Relaxed structures from a DFT study of Ir on Ga's site in ZnInGaO4 (R3m)

They can include metastable forms and reference structures, such as a clean host or a free molecule. Learned potentials proposed many of the starting structures, and made any amorphous part.

A periodic cell (Ga8In9IrO36Zn9, atomic moments summing to 1.9 μB), relaxed in r2SCAN with forces of up to 0.28 eV/Å left:
63
Lattice="-4.966 -8.6013 0 4.966 -8.6013 0 -1.6553 -4.7785 8.5883" pbc="T T T"
Zn -3.313 -11.464 0.005
Zn -1.666 -8.607 0.005
Zn 0.011 -11.476 0.153
O -0.072 -15.292 0.517
O -1.686 -12.46 0.511
O 0.012 -9.514 0.511
O 3.271 -9.502 0.518
O 1.618 -6.671 0.541
O 1.843 -12.536 0.578
O -3.336 -9.547 0.554
O -1.654 -6.687 0.553
O -0.005 -3.831 0.554
O -0.133 -11.392 2.412
O -0.025 -17.19 2.501
Ga -0.139 -15.322 2.54
O 1.52 -14.58 2.51
O -1.712 -14.325 2.502
Ir 2.132 -12.702 2.493
Ga -1.671 -12.408 2.508
O -3.328 -11.465 2.499
O 3.453 -11.232 2.514
Ga -3.325 -9.551 2.522
Ga -0.024 -9.553 2.508
Ga 3.266 -9.424 2.54
O -1.67 -8.59 2.499
O 1.617 -8.559 2.502
Ga -1.646 -6.674 2.523
Ga 1.635 -6.679 2.542
O 0.033 -5.754 2.548
Ga -0.009 -3.841 2.523
O 1.806 -12.513 4.406
O -1.679 -18.106 4.522
O -3.289 -15.306 4.527
O -0.058 -15.3 4.522
O -4.971 -12.417 4.48
O -1.657 -12.447 4.476
O -3.332 -9.547 4.469
O 0.018 -9.547 4.475
O -1.667 -6.691 4.48
In -0.007 -11.465 5.45
In -3.303 -11.468 5.519
In -1.652 -8.611 5.517
In -0.001 -5.735 5.53
In -0.015 -17.196 5.575
In 1.649 -14.381 5.572
In -1.667 -14.342 5.618
In 3.348 -11.443 5.571
In 1.653 -8.591 5.619
O -3.332 -13.36 6.619
O 0.036 -13.334 6.559
O 1.634 -10.569 6.559
O -4.949 -10.509 6.613
O -1.655 -10.514 6.576
O -3.305 -7.664 6.611
O -0.029 -7.638 6.619
O -1.664 -4.775 6.593
O -1.635 -16.261 6.73
Zn -0.026 -13.325 8.537
Zn -4.999 -10.655 8.547
Zn -1.674 -10.505 8.542
Zn 1.593 -10.522 8.537
Zn -3.207 -7.553 8.545
Zn 3.295 -13.376 8.562

A periodic cell (Ga8In9IrO36Zn9, atomic moments summing to 1.8 μB), relaxed in r2SCAN with forces of up to 0.30 eV/Å left:
63
Lattice="-4.966 -8.6013 0 4.966 -8.6013 0 -1.6553 -4.7785 8.5883" pbc="T T T"
O 1.657 -12.427 0.445
O -0.016 -15.3 0.55
O -1.673 -12.44 0.549
O 0.001 -9.539 0.55
O -1.647 -6.697 0.548
O 0.005 -3.833 0.549
O -3.308 -9.564 0.554
O 3.307 -9.545 0.551
O 1.649 -6.691 0.552
O 0.009 -17.209 2.503
Ga -0.031 -15.32 2.526
O 1.651 -14.479 2.497
O -1.662 -14.344 2.506
Ga -1.687 -12.441 2.522
Ir 1.67 -12.432 2.519
O -3.308 -11.466 2.51
O -0.112 -11.405 2.475
O 3.433 -11.394 2.504
Ga -3.309 -9.56 2.523
Ga -0.002 -9.523 2.522
Ga 3.32 -9.517 2.527
O -1.657 -8.607 2.51
O 1.658 -8.594 2.506
Ga -1.627 -6.715 2.52
Ga 1.654 -6.691 2.523
O 0.008 -5.74 2.502
Ga 0.035 -3.837 2.521
O -1.657 -18.146 4.482
O -3.312 -15.292 4.475
O -0.011 -15.297 4.481
O -4.961 -12.437 4.475
O -1.655 -12.434 4.476
O -3.313 -9.558 4.473
O 0.007 -9.555 4.475
O -1.644 -6.69 4.474
O 1.66 -12.427 4.563
In -3.313 -11.47 5.536
In -1.656 -8.602 5.535
In -0.002 -17.203 5.556
In 1.655 -14.35 5.56
In -1.659 -14.34 5.551
In -0.01 -11.463 5.564
In 3.324 -11.462 5.56
In 1.655 -8.599 5.551
In 0.002 -5.736 5.55
O -1.664 -16.243 6.614
O -3.312 -13.376 6.607
O -0.008 -13.381 6.611
O -4.962 -10.516 6.604
O -1.664 -10.509 6.603
O 1.653 -10.507 6.612
O -3.305 -7.649 6.603
O -0.006 -7.647 6.607
O -1.649 -4.783 6.615
Zn -1.687 -16.233 8.581
Zn -3.313 -13.383 8.571
Zn 0 -13.378 8.573
Zn -4.972 -10.545 8.571
Zn -1.657 -10.517 8.57
Zn 1.649 -10.521 8.573
Zn -3.287 -7.629 8.569
Zn -0.003 -7.65 8.571
Zn -1.651 -4.785 8.578

A periodic cell (Ga8In9IrO36Zn9, charge +1, atomic moments summing to 2.8 μB), relaxed in r2SCAN with forces of up to 0.26 eV/Å left:
63
Lattice="-4.966 -8.6013 0 4.966 -8.6013 0 -1.6553 -4.7785 8.5883" pbc="T T T"
Zn -0.01 -11.479 0.041
O -0.061 -15.282 0.526
O -1.662 -12.45 0.531
O 0.004 -9.568 0.544
O 3.285 -9.501 0.537
O 1.589 -6.676 0.548
O 1.835 -12.473 0.576
O -3.328 -9.56 0.551
O -1.688 -6.696 0.573
O 0.011 -3.809 0.575
O 0.004 -11.514 2.418
O 0.004 -17.186 2.501
Ga -0.123 -15.32 2.536
O 1.519 -14.49 2.515
O -1.724 -14.349 2.495
Ga -1.639 -12.45 2.516
Ir 1.969 -12.536 2.505
O -3.268 -11.468 2.515
O 3.469 -11.26 2.518
Ga -3.311 -9.56 2.518
Ga 0.014 -9.595 2.516
Ga 3.298 -9.42 2.537
O -1.644 -8.632 2.506
O 1.626 -8.572 2.503
Ga -1.674 -6.727 2.525
Ga 1.593 -6.677 2.53
O -0.038 -5.723 2.528
Ga 0.067 -3.816 2.535
O 1.772 -12.465 4.427
O -1.676 -18.125 4.502
O -3.328 -15.294 4.495
O -0.049 -15.289 4.507
O -4.972 -12.41 4.479
O -1.625 -12.436 4.471
O -3.331 -9.554 4.466
O 0.009 -9.604 4.461
O -1.69 -6.69 4.463
In -3.298 -11.467 5.524
In -1.659 -8.62 5.508
In -0.014 -5.733 5.537
In -0.009 -17.196 5.551
In 1.641 -14.381 5.577
In -1.677 -14.342 5.582
In -0.026 -11.464 5.557
In 3.352 -11.433 5.602
In 1.644 -8.598 5.569
O -3.326 -13.366 6.614
O 0.021 -13.36 6.585
O -4.945 -10.495 6.62
O -1.675 -10.504 6.605
O 1.638 -10.548 6.582
O -3.306 -7.665 6.606
O -0.03 -7.652 6.593
O -1.676 -4.771 6.591
O -1.649 -16.26 6.666
Zn -3.178 -7.538 8.527
Zn -4.949 -16.245 8.563
Zn -3.316 -13.397 8.586
Zn 3.312 -13.369 8.565
Zn -0.03 -13.348 8.562
Zn -5.005 -10.618 8.551
Zn -1.705 -10.492 8.568
Zn 1.585 -10.53 8.559
